[r2SCAN meta-GGA] cesium copper telluride (CsCuTe) (P63/mmc): calculated smallest direct gap = 0.947 eV
[DFT-LDA] Ba2Sr2AsSbI2 (P2/m): calculated smallest direct gap = 0.933 eV
[GGA-PBEsol] Cd2Be3STe4 (R3m): calculated smallest direct gap = 0.534 eV
[AM05] Sr2LaNbO6 (Fm-3m): calculated smallest direct gap = 3.010 eV
[PBE0] lutetium aluminum gallium nitride (Lu2Al2GaN5) (R-3m), -3.6% uniaxial strain along [1-100]: calculated smallest direct gap = 3.606 eV
[N12-SX] Ba3Sr3As2PBr3 (Cm), +1.2% biaxial strain in the (010) plane: calculated smallest direct gap = 2.115 eV
[HSE06+D3(BJ)] SnZnSe2 (R3m), at 2 GPa: calculated smallest direct gap = 0.850 eV
[HSE06 hybrid DFT] SnZn3TeSe3 (Pm): calculated smallest direct gap = 2.064 eV
[HSE06 hybrid DFT] BaCN2 (R-3m), +1% biaxial strain in the (0001) plane, other dimensions held: calculated smallest direct gap = 5.023 eV, energy relative to the unstrained cell = 1.012 meV/atom, mean in-plane stress, positive in tension = 0.995 GPa
[mBEEF] magnesium mercury zinc telluride (MgHg2ZnTe4) (P3m1): calculated smallest direct gap = 0.308 eV
[r2SCAN+D3(BJ)] yttrium scandium aluminum nitride (YSc5AlN7) (R3m): calculated smallest direct gap = 1.345 eV
[HSE06 hybrid DFT] Ba3SiO (Imma), at 3 GPa: calculated smallest direct gap = 0.291 eV
[HSE06 hybrid DFT] Si7C (P-4m2) (remark: doubtful): calculated smallest direct gap = 0.269 eV
[HSE06 hybrid DFT] lithium copper carbide (LiCuC2) (P4/mmm) (remark: doubtful): calculated smallest direct gap = 1.691 eV
[GGA-PBEsol] BiSAt (P21/m), +4.5% uniaxial strain along [100], other dimensions held: calculated smallest direct gap = 1.471 eV
[ωB97X] Kr (P63/mmc), at 1 GPa: calculated smallest direct gap = 13.04 eV; vs observed: Kr (Fm-3m) at ambient pressure: optical gap 10.17 eV (n=1 exciton in vacuum-ultraviolet absorption)